Computed values

We ran HSE on Ag2In2SeS3 (C2, monoclinic) (temperature: 300) and found that its lattice thermal conductivity along c at 300 K by the Boltzmann equation in HSE06 is 1.59 W/(m K).
We ran G0W0 from r²SCAN on Cs4BaI5 (I4/m, tetragonal) (start: r²SCAN) and found that its quasiparticle weight Z at the Fermi level by G0W0 from r2SCAN is 0.566, its narrowing of the bands at the Fermi level by G0W0 from r2SCAN is -1 % and its occupied bandwidth by G0W0 from r2SCAN is 0.45 eV.
When CsErTe2 (P63/mmc) is calculated with HSEsol, of the electrons alone, at long wavelengths, the birefringence is 0.233 and the refractive index is 2.431.
When mercuric sulfate (Pmn21, orthorhombic) is calculated with r²SCANh, the volume is 12.7 Å³/atom. As measured, it has a volume of 12.59 Å³/atom (diffraction).
When the (112) surface of scheelite-type PbWO4 (I41/a) is calculated with r²SCAN, the surface energy is 0.39 J/m2.
We ran r²SCAN+rVV10 on In5Te(02-1) (P-1, triclinic) and found that its work function is 4.02 eV.
When InGeTe2 (R-3m) is calculated with r²SCAN+rVV10, the shear modulus is 23 GPa and the Young's modulus is 60 GPa.
When NaBa3PdO6 (R-3c) is calculated with r²SCAN, the shear modulus is 43 GPa and the Young's modulus is 112 GPa.
When L12 ScIn3(110) is calculated with r²SCAN, the work function is 3.99 eV.
When TiTa2Nb2 (R-3m, rhombohedral) is calculated with r²SCAN, the ratio of the second-greatest to the greatest of the three principal plasma energies is 1, the share of sunlight that a flat surface absorbs is 31 %, the transmittance of daylight through a film 10 nm thick is 33 %, the plasmonic quality −ε1/ε2 at 633 nm is 0.48, the reflectance at 633 nm is 56 % and the contrast of the reflectance between polarisations at 633 nm is 0 points.
When Mn3FeGe2 (Ibam, orthorhombic) is calculated with r²SCAN+rVV10, the density is 7.04 g/cm³, the energy above competing phases is 15 meV/atom, the cohesive energy is 4.09 eV/atom and the states at Fermi level is 0.73 per eV per atom.
We ran r²SCAN on wurtz-kesterite Li2ZnSnSe4 and found that its lattice thermal conductivity in its best direction at 300 K by the Boltzmann equation in r2SCAN is 5.56 W/(m K).
When SrTi2As2O (P4/mmm, tetragonal) is calculated with GGA-PBEsol, the volume is 18.3 Å³/atom.
When TiNbN2 (P4/mmm, tetragonal) is calculated with r²SCAN, the volume is 10.2 Å³/atom.
When Ga4Cr2O9 (P-3c1, trigonal) is calculated with HSE, the calculated least direct gap is 5.05 eV and the calculated band gap with spin-orbit coupling is 4.91 eV.
We ran linear response in r²SCAN on Ba12Pd5Cu (C2/m, monoclinic) and found that its electron-phonon coupling λ in r2SCAN is 0.21.
We ran r²SCAN on La2Ni5C3 (P4/mbm) and found that its shear modulus is 53 GPa and its Young's modulus is 143 GPa.
We ran HSE06 with spin-orbit coupling where it matters, at 300 K on BiAl2S4 (P4/nnc, tetragonal) and found that its density-of-states mass of the electrons in HSE06 is 3.79 mₑ.
We ran r²SCAN on KCu4As2 (R-3m) and found that its spin polarisation of the current, negative for the minority spin is 0.00 %, its lowest plasma frequency of any direction is 0.43 eV, its highest plasma frequency of any direction is 4.82 eV, its resistivity times mean free path is 21.1 10⁻¹⁶ Ω m², its resistivity times mean free path, along the best axis is 14.2 10⁻¹⁶ Ω m² and its root-mean-square Fermi velocity is 6.14 10⁵ m/s.
We ran GGA-PBEsol on Sm3NiSi2(101) (Pnma, orthorhombic) (spin-unpolarized) and found that its work function is 2.73 eV.
We ran r²SCAN on TlBrCl(120) (Fmm2, orthorhombic) and found that its surface energy is 0.07 J/m2.
When Cs3BAsP (Cc) is calculated with r²SCAN, the formation energy is -0.56 eV/atom.
When V3MoO6 (R32, rhombohedral) is calculated with HSE, the calculated least direct gap is 0.80 eV.
When Ti2Sn3O10 (Cmm2, orthorhombic) is calculated with r²SCAN, of the electrons alone, at long wavelengths, the birefringence is 0.161 and the refractive index is 2.244.